rVV10 run on trigonal Sn2V2S7Se in P3m1, cell parameters taken from Nb2Sn2S7Se finished: net magnetic moment μ = 0.2 μ_B/atom
hybrid DFT (HSE06) run on tetragonal TiTaN in P4/nmm finished: calculated energy gap = 0.0 eV
DFT (LDA) run on tetragonal MnSrSb2 in P4/nmm, biaxially strained by +0.75% in the (001) plane finished: largest on-site spin moment = 3.562 Bohr magnetons; vs observed: unstrained MnSrSb2 (orthorhombic Pnma): ordered moment 4 μB (single crystal, for Mn, 80 K, single-crystal neutron diffraction)
DFT (r2SCAN) run on monoclinic Ti2WNb3C6 in C2/m finished: formation enthalpy = -0.7 eV/atom
DFT (r2SCAN) run on TaAu2Pd in Pmmn, on the lattice of TaPt2Pd finished: reflectance at 589 nm = 46.76 %, real part of the complex refractive index at 589 nm = 3.616, optical constant k at λ = 589 nm = 2.420, real part of the complex refractive index at 193 nm = 1.585, optical constant k at λ = 193 nm = 2.246
hybrid DFT (HSE06) run on hexagonal VO in P63mc finished: calculated energy gap = 0.0 eV
DFT-PBEsol run on orthorhombic BiIn2S4 in Imma, +4.5% [010] uniaxial strain, lateral dimensions fixed (remark: doubtful: the average over energy may be far from the value at the Fermi level itself, and can even change the other way) finished: average DOS within approximately ±0.4 eV of the Fermi level = 0.260 states/eV per atom
DFT (r2SCAN) run on tetragonal Al6Ni4CoIr in I4mm finished: bulk modulus = 190 GPa
DFT-PBEsol run on monoclinic Cu2MgSiS2Se2 in C2 finished: formation enthalpy = -0.6 eV/atom
DFT-PBEsol run on tetragonal ZnSrO2 in P4/mmm finished: formation enthalpy = -2.0 eV/atom
vdW-DF run on ZnTiH6 in Fm-3m finished: calculated energy gap = 0.6 eV
WC run on cubic Ir2RuGe in Fm-3m finished: cell volume per atom = 14 Å^3/atom
TM run on rhombohedral WV4 in R-3m, at a pressure of 4.5 GPa finished: average DOS within approximately ±0.2 eV of the Fermi level = 1.403 states/eV per atom
DFT (LDA) run on hexagonal Bi2NiHf6 in P-62m finished: average DOS within approximately ±0.2 eV of the Fermi level = 0.612 states/eV per atom
PBEsol+DMFT run on tetragonal Co4FeMn5 in P4/mmm finished: calculated energy gap = 0.0 eV
DFT (LDA) run on hexagonal Bi2Tl2Ca in P63/mmc finished: average DOS within approximately ±0.2 eV of the Fermi level = 0.251 states/eV per atom
DFT-PBEsol run on NiCuSn in I4mm, at 8 GPa finished: cell volume per atom = 13 Å^3/atom
DSH+SOC run on antifluorite Rb2O in Fm-3m, at a pressure of 1.5 GPa finished: calculated min. direct gap = 5.261 eV
PET-OMAD-S (machine-learned potential) run on tetragonal Bi5AlY4 in I4/m finished: cell volume per atom = 30 Å^3/atom
HSEsol run on monoclinic ZnCaO2 in P21/m, at a pressure of 2 GPa finished: calculated energy gap = 3.6 eV
hybrid DFT (HSE06) run on MnAl6Pb2 in P-62m (remark: doubtful) finished: lowest zone-center optical phonon frequency (negative if imaginary) = 39.78 1/cm
PBEsol+SOC run on cubic Al4CoCdO8 in F-43m finished: calculated energy gap = 0.8 eV
HSE06+D3 run on C3H5NS2 in P-1, at 4.5 GPa finished: calculated min. direct gap = 3.476 eV, mh* (harmonic average over directions) = 0.926 m₀
rev-vdW-DF2 run on Nb2WS4Te2 in P3m1 finished: average DOS within approximately ±0.2 eV of the Fermi level = 0.829 states/eV per atom